First-principles data

With r2SCAN+rVV10, we obtain for CeThO4 (R-3m) a volume of 14 Å³ per atom.
Calculations on KSi2(NH)(NH2)N2 (P21, No. 4) with r2SCAN+rVV10 yield a volume of 11 Å³ per atom.
With r2SCAN meta-GGA, we obtain for ScRh6P4 (P-6, No. 174) a volume of 14 Å³ per atom.
With r2SCAN+rVV10, we obtain for Rb2MgCl4 (I4/mmm) a volume of 28 Å³ per atom.
With r2SCAN+rVV10, we obtain for TiSi2O6 (C2/c) a volume of 12 Å³ per atom.
Calculations on K2PtCl6-type Rb2TeCl6 with r2SCAN meta-GGA yield a volume of 30 Å³ per atom. Experiment gives it a volume of 29.66 Å³/atom (diffraction).
Calculations on Mg2Cu2ZnGe (C2/m, No. 12) with r2SCAN meta-GGA yield a volume of 15 Å³ per atom.
Calculations on HfTiGe2S2 (P4/nmm, No. 129) with r2SCAN meta-GGA yield a volume of 17 Å³ per atom.
With r2SCAN+rVV10, we obtain for Li5Pb2Cl13 (P-1) a volume of 23 Å³ per atom.
Calculations on ThRu3B2 (P6/mmm, No. 191) with r2SCAN+rVV10 yield a volume of 13 Å³ per atom. Experiment gives ThRu3B2 (P6/mmm) a volume of 13.54 Å³/atom (diffraction).
Calculations on Y2Ru2SnC (Immm, No. 71) with r2SCAN meta-GGA yield a volume of 20 Å³ per atom.
With DFT (PBE), we obtain for CsBaNi4As4 (P4/mmm, No. 123) a volume of 22 Å³ per atom.
Calculations on LaB2 (P6/mmm, No. 191) with DFT (PBE) yield a volume of 14 Å³ per atom.
Calculations on KLaRuSi (P4/nmm, No. 129) with r2SCAN+rVV10 yield a volume of 33 Å³ per atom.
Calculations on LuAsSe (P4/nmm, No. 129) with r2SCAN+rVV10 yield a volume of 21 Å³ per atom.
Calculations on RbSiHSe (C2/m) with r2SCAN+rVV10 yield a volume of 24 Å³ per atom.